{"compound": "Li2BaBi2", "space_group": "I4/mmm", "method": "HSEsol", "computed bandgap [eV]": 0.00}
{"compound": "TiNbN2", "space_group": "Pmmn", "method": "r²SCAN", "magnetic moment per atom [μ_B/atom]": 0.00}
{"compound": "Sc4Sb3Se", "space_group": "R-3m", "method": "r²SCAN", "density [g/cm³]": 5.36, "decomposition energy (negative if stable) [meV atom⁻¹]": 19, "cohesive energy Ec [eV atom⁻¹]": 4.57, "DOS at the Fermi level [per eV per atom]": 0.28}
{"compound": "PbS2", "space_group": "I4/mcm", "method": "HSE", "p-type Fermi surface complexity factor calculated with the HSE06 hybrid functional": 1.0, "smallest principal hole effective mass (HSE06) [m₀]": 0.13, "largest principal hole effective mass (HSE06) [m₀]": 0.20, "min[E_VB1(k) − E_VB2(k)] for the top two valence bands near the VBM (HSE06) [eV]": 0.59, "assured hole complexity factor calculated with the HSE06 hybrid functional": 1.0, "assured valence-band density of states effective mass at the HSE06 level [m₀]": 0.17}
{"compound": "Hf35Al14C21Br", "space_group": "R3", "system": "no spin", "method": "r²SCAN", "heat of formation [eV atom⁻¹]": -0.82}
{"compound": "YNbN2", "space_group": "P63/mmc", "method": "r²SCAN", "average volume per atom [Å³ per atom]": 12.2}
{"compound": "Rb2NiAs2", "space_group": "Cmcm", "system": "V_Ni (q = 0)", "method": "r2SCANh", "M_tot(with vacancy) − M_tot(pristine) [μ_B]": 0.00}
{"compound": "K2SmF5", "space_group": "Pnma", "method": "GW (G0W0 from r2SCAN)", "remark": "4f levels left out", "computed bandgap [eV]": 11.28}
{"compound": "MoSi2-type Zr2Pd", "system": "(107) slab", "method": "r²SCAN", "workfunction [eV]": 3.73}
{"compound": "Ti3GeO8", "space_group": "C222", "method": "G0W0 from r2SCAN", "computed G0W0 band gap [eV]": 4.19}
{"compound": "Ge2BSb", "space_group": "I-42d", "system": "(116) slab", "method": "r²SCAN", "surface energy γ [J/m^2]": 0.98}
{"compound": "Cu16Cd7CrO32", "space_group": "I-4", "method": "r2SCAN+U", "remark": "the magnetic order is undecided", "maximum magnetic moment on an individual atom [μ_B]": 2.48, "spontaneous magnetization [T]": 0.07, "magnitude of the spin polarization at the Fermi level [%]": 44, "energy gain of the FM state over the most stable alternative spin configuration [meV per magnetic atom]": -6}
{"compound": "ErAgSe2", "space_group": "P212121", "method": "r²SCAN", "average volume per atom [Å³ per atom]": 24.3, "measured": "volume 24.69 Å³/atom (diffraction)"}
{"compound": "LaAgF4", "space_group": "P-6", "method": "r²SCAN", "computed minimum direct energy gap [eV]": 3.37}
{"compound": "Na2AgP", "space_group": "Cmcm", "method": "an optimally tuned hybrid with spin-orbit coupling", "computed bandgap [eV]": 1.41}
{"compound": "Nb5GaSb2", "space_group": "I4/mcm", "system": "(111) slab", "method": "r²SCAN", "surface energy γ [J/m^2]": 1.84}
{"compound": "Mg5Ta3N8", "space_group": "C2/m", "method": "r²SCAN", "density [g/cm³]": 7.78, "decomposition energy (negative if stable) [meV atom⁻¹]": 32, "cohesive energy Ec [eV atom⁻¹]": 5.72, "DOS at the Fermi level [per eV per atom]": 0.15}
{"compound": "melilite-type Ba2FeGe2O7", "method": "r²SCAN", "elastic shear modulus [GPa]": 33, "Young's modulus [GPa]": 87}
{"compound": "Ag3SbTe3", "space_group": "R-3", "method": "r2SCAN+rVV10", "density [g/cm³]": 7.24, "decomposition energy (negative if stable) [meV atom⁻¹]": 36, "cohesive energy Ec [eV atom⁻¹]": 2.89}
{"compound": "LiZn2V3O8", "space_group": "C2/m", "method": "r2SCAN+rVV10", "average volume per atom [Å³ per atom]": 10.1}
{"compound": "Zn3Al2Se6", "space_group": "C2", "method": "r2SCAN+rVV10", "average volume per atom [Å³ per atom]": 23.2}
{"compound": "HgIn2S4", "space_group": "Fd-3m", "system": "(100) surface", "method": "r2SCAN+rVV10", "remark": "may be polar", "surface energy γ [J/m^2]": 0.66}
{"compound": "Ta4Nb4Ru", "space_group": "C2/m", "system": "(310) slab", "method": "r²SCAN", "surface energy γ [J/m^2]": 2.51}
{"compound": "HgGa4Sb4Te", "space_group": "R3m", "method": "r²SCAN", "average volume per atom [Å³ per atom]": 30.0}
{"compound": "WRu4Ga3", "space_group": "R-3m", "method": "RPBE", "hydrogen adsorption energy calculated with the RPBE functional [eV]": -0.63, "adsorption energy of CO calculated with the RPBE functional [eV]": -1.816, "relative adsorption energy Ead(H) − Ead(CO) at the RPBE level [eV]": 1.18}
{"compound": "LaAu3Si2", "space_group": "C2/m", "method": "r2SCAN+rVV10", "incompressibility [GPa]": 108}
{"compound": "Cs3TiTe3", "space_group": "C2/m", "method": "r2SCAN+rVV10", "magnetic moment per atom [μ_B/atom]": 0.00}
{"compound": "Pr5Si3", "space_group": "I4/mcm", "system": "(102) slab", "method": "r²SCAN", "surface energy γ [J/m^2]": 0.95}
{"compound": "Be15CdGe16P32", "space_group": "P-4", "method": "HSE", "computed bandgap [eV]": 1.60}
{"compound": "α-ThSi2-type LaSi2", "system": "(110) slab", "method": "r²SCAN", "surface energy γ [J/m^2]": 0.83}
{"compound": "Nb3GaSi", "space_group": "Cmmm", "method": "r²SCAN", "density [g/cm³]": 7.67, "decomposition energy (negative if stable) [meV atom⁻¹]": 2, "cohesive energy Ec [eV atom⁻¹]": 5.97, "DOS at the Fermi level [per eV per atom]": 0.35}
{"compound": "delafossite YCuO2", "space_group": "R-3m", "system": "Zn_i", "method": "r²SCAN", "single-atom zinc binding energy in the host [eV]": -2.13, "voltage for inserting one zinc atom [V]": -1.06, "ΔV on adding one Zn atom [Å³]": 4.2, "change in total magnetization of the cell upon insertion of one Zn atom [μ_B]": 0.00}